Calculated properties

GFN1-xTB (tight binding) gives AsGa$_{6}$P$_{5}$ (space group P3m1) (biaxial ε$_{∥}$ = +1%, (0001) plane) an average volume per atom of 23 Å^3/atom.
PW91 predicts that Mg3P2 (space group P-3m1) has a hole effective mass (harmonic mean over directions) of 0.290 m0, a polycrystalline shear modulus in the Voigt-Reuss-Hill approximation of 27.83 GPa, an aggregate Young's modulus Y (VRH) of 72.33 GPa, an elastic modulus C$_{11}$ of 112.6 GPa and an elastic modulus C$_{12}$ of 47.08 GPa.
MACE-MPA-0 (machine-learned potential) gives PbSiZr$_{2}$ (space group Pmn2$_{1}$) (-3% [010] uniaxial strain) a strain energy per atom of 4.853 meV atom⁻¹ and a σ (uniaxial, tension positive) of -2.522 GPa.
PBEsol gives NiZnGa2 (space group P-3m1) an average volume per atom of 15 Å^3/atom.
ADP (force field) predicts that α-zirconium (space group P6$_{3}$/mmc) (remark: without LO-TO splitting) has a highest phonon wavenumber at q = 0 (without LO–TO splitting) of 181 cm⁻¹.
WC gives fluorite cadmium fluoride (biaxial ε$_{∥}$ = -2.4%, (001) plane) (remark: doubtful: it includes the strain energy of another functional's geometry) a strain energy per atom of 9.273 meV atom⁻¹.
r2SCAN gives Al$_{3}$As$_{2}$Sb (space group C222$_{1}$) (remark: doubtful) a conduction-band effective mass of 0.32 m0.
PBE predicts that ordered Sc$_{0.5}$Al$_{0.5}$N (space group P4/mmm) (biaxial ε$_{∥}$ = -1.5%, (100) plane) has a unit-cell edge length c of 4.283 Å, a mass per unit volume of 4.174 g cm⁻³, an average nearest-neighbor distance ⟨d$_{NN}$⟩ of 2.141 Å, a minimum distance from Al to its nearest neighbors of 2.141 Å, a distance from aluminum to the furthest atom in its first coordination sphere of 2.155 Å and a strain component in the direction normal to (100) of 0.627 %.
B3LYP+D3(BJ) predicts that ScGaO3 (space group R32) (-1.2% biaxial strain in the (0001) plane) has a calculated direct band gap of 6.014 eV.
HSE06 predicts that an ultrathin sheet of molybdenum disulfide has an ionization potential (IP) of 6.3 eV.
PBEsol predicts that niobium arsenide (space group I4$_{1}$md) (biaxial ε$_{∥}$ = -1%, (110) plane) has a strain component in the direction normal to (110) of 0.402 %.
r2SCAN predicts that C14 Al$_{2}$Hf (biaxial ε$_{∥}$ = +1%, (0001) plane) has a strain energy per atom of 3.012 meV atom⁻¹ and an average in-plane stress (tensile positive) of 2.836 GPa.
MACE-MPA-0 (machine-learned potential) predicts that Li8SnO6 (space group R-3) (at 9 GPa) has an average volume per atom of 8 Å^3/atom. As measured, Li8SnO6 (R-3) at ambient pressure has a volume of 8.77 Å³/atom (diffraction).
GW (G0W0 from PBE) gives β-indium monoselenide (space group P6$_{3}$/mmc) a calculated E$_{gap}$ of 0.9 eV. Measurements on it find a band gap of 1.27 eV (300 K, optical absorption).
r2SCAN predicts that AgAlCu$_{2}$ (space group R3m) (at p = 6 GPa) has a relative change in volume ΔV/V$_{0}$ of -3.964 %.
rev-vdW-DF2 predicts that rock salt tantalum carbide (+1% [111] uniaxial strain) has a density of states N(E) averaged over approximately E$_{F}$ ± 0.2 eV of 0.322 states/eV per atom, an average electron speed at the Fermi level of 9.373 10⁵ m/s, a strain energy per atom of 1.378 meV atom⁻¹ and a σ (uniaxial, tension positive) of 4.126 GPa.
PET-MAD-S 1.6 (machine-learned potential) gives ordered CdS$_{0.5}$Se$_{0.5}$ (space group P3m1) an average volume per atom of 27 Å^3/atom.
PBE predicts that AsIInTl (space group Fmmm) has a formation energy of -0.2 eV per atom.
PBE predicts that ScInN2 (space group P3m1) (+3.6% biaxial strain in the (0001) plane) has a strain energy per atom of 22.00 meV atom⁻¹ and an average in-plane stress (tensile positive) of 5.670 GPa.
PBEsol predicts that CGe$_{5}$Pb$_{2}$Si$_{4}$ (space group P3m1) (lattice fixed to that of Sn$_{2}$Si$_{4}$CGe$_{5}$) has a density of states N(E) averaged over approximately E$_{F}$ ± 0.4 eV of 0.217 states/eV per atom.
CHGNet 0.3.0 (machine-learned potential) predicts that TiV3O8 (space group P2/m) (remark: without LO-TO splitting) has a highest phonon wavenumber at q = 0 (without LO–TO splitting) of 684 cm⁻¹.
PBE predicts that ZrPbS (space group P4/nmm) (-4.5% biaxial strain in the (001) plane, other dimensions held) has a D(E$_{F}$) of 0.392 states/eV per atom and an average in-plane stress (tensile positive) of -12.24 GPa.
PBE+U predicts that GdFe2CoGe2 (space group P6/mmm) has a net magnetic moment μ of 0.8 μ_B/atom.
optB88-vdW gives Mg14AlGa (space group P-6m2) (remark: doubtful: it includes the strain energy of another functional's geometry) a formation energy of 0.0 eV per atom.